DFT results

According to PET-MAD-S 1.6 (machine-learned potential), Sn5GeSi3C (Cm, No. 8) has a mean atomic volume of 24.9 Å^3/atom.

At the r2SCAN+D3(BJ)-ATM level, Sr3CaRh4Sn4 (I4mm, No. 107) shows a calculated band gap of 0.00 eV.

At the WC level, Li3F2Cl (P-3m1, No. 164) (remark: doubtful) shows a harmonic mean of the directional hole effective masses of 0.815 m0.

At the TASK level, CaSbO2Cl (P2_1/m, No. 11) shows a harmonic mean of the directional hole effective masses of 1.363 m0.

According to r2SCAN meta-GGA, Fe2CoPb (F-43m, No. 216) has a mass per unit volume of 11.04 g/cm^3, an average nearest-neighbor distance ⟨dNN⟩ of 2.643 angstrom, an a-axis lattice constant of 6.104 angstrom and an average distance from the Pb site to its 8 nearest neighbors of 2.643 angstrom.

At the rVV10 level, HfZr3SeTe7 (Pm) shows a bulk modulus K of 29 GPa.

At the DFT (PBEsol) level, CaBi2ZrO6 (R-3, No. 148) shows a second-order elastic constant C13 of 39.81 GPa, a second-order elastic constant C33 of 129.8 GPa, a second-order elastic constant C44 of 46.14 GPa, a Poisson's ratio from the Hill-averaged bulk and shear moduli of 0.260, a longitudinal wave velocity of the polycrystalline aggregate of 4.587 km s⁻¹ and a transverse sound velocity vt of the polycrystalline aggregate of 2.611 km s⁻¹.

According to r2SCANh, MgHg2Zn3O6 (P3m1, No. 156) has a calculated minimum direct energy gap of 0.585 eV.

According to PET-OMat-S (machine-learned potential), LaBi4AgS8 (R3m, No. 160) has an isotropic shear modulus μ (Hill approximation) of 9.88 GPa, a Young's modulus (Voigt–Reuss–Hill average) of 27.60 GPa, a second-order elastic constant C11 of 65.17 GPa, a second-order elastic constant C12 of 41.44 GPa, a second-order elastic constant C13 of 34.20 GPa and a second-order elastic constant C33 of 53.99 GPa.

At the WC level, MgBeCu2F8 (P-1) shows a highest spin moment of any atom of 0.751 μB.

At the DFT (PBEsol) level, Ga4AlAs2N3 (P1, No. 1) shows a longitudinal wave velocity of the polycrystalline aggregate of 6.211 km s⁻¹, a transverse sound velocity vt of the polycrystalline aggregate of 3.511 km s⁻¹ and a Debye temperature derived from elastic moduli of 472.9 K.

According to HISS+SOC, MgCu2SiSe4 (Pmn2_1, No. 31) (ε_[010] = -2.4%, uniaxial) has a calculated band gap of 2.58 eV.

At the PET-OMAD-S (machine-learned potential) level, Hg2Zn3SSe4 (R3m) (+2.4% biaxial strain in the (11-20) plane) shows a strain energy Es of 8.650 meV/atom and an average of the two in-plane principal stresses (tension taken as positive) of 2.365 GPa.

At the optB88-vdW+U level, CrAs2 (P63/mmc) (remark: without LO-TO splitting) shows a highest Γ-point phonon frequency of 370 cm⁻¹.

At the HSE06 hybrid DFT level, rubidium hexafluoridobromate(V) (RbBrF6) (R-3m, No. 166) (remark: without LO-TO splitting) shows a highest Γ-point phonon frequency of 595 cm⁻¹. Experimentally, RbBrF6 (R-3) has a highest zone-centre phonon of 564 cm⁻¹ (powder, Raman spectroscopy at room temperature).

At the DFT-LDA level, LaCuGa2Al (I-4m2) shows an E_f of -0.55 eV per atom.